Calculated properties

CsN3 (cesium azide) (space group C2/m, No. 12) / r²SCAN+rVV10 / V/N 20.0 Å3/atom
Sr3CaSiI4 (space group C2/m) / r²SCAN+rVV10 / V/N 39.3 Å3/atom
rock-salt calcium sulphide / rev-vdW-DF2 / V/N 22.7 Å3/atom [lab value: volume 23.03 Å³/atom (diffraction)]
V2O5 (space group I213) / GGA-PBE / V/N 28.5 Å3/atom [lab value: V2O5 (Pmmn): volume 12.91 Å³/atom (diffraction)]
Fe3Lu4O12 (space group C2/m, No. 12) / r²SCAN / V/N 11.3 Å3/atom
Na6BiH2Br (space group P63/mmc) / r²SCAN+rVV10 / V/N 21.1 Å3/atom
V3Re (space group Fm-3m) / r²SCAN / V/N 13.4 Å3/atom
TaAuZn (space group P63/mmc) / r²SCAN / V/N 16.1 Å3/atom
PbSi2O6 (space group P-31m, No. 162) / HSEsol / V/N 9.4 Å3/atom
Si2O3F2 (space group I213, No. 199) / r²SCAN / V/N 22.4 Å3/atom
Mn6SiBC2 (space group C2/m, No. 12) / r²SCAN / V/N 10.2 Å3/atom
Np4K2O13 (space group I4/mmm, No. 139) / r²SCAN / V/N 15.3 Å3/atom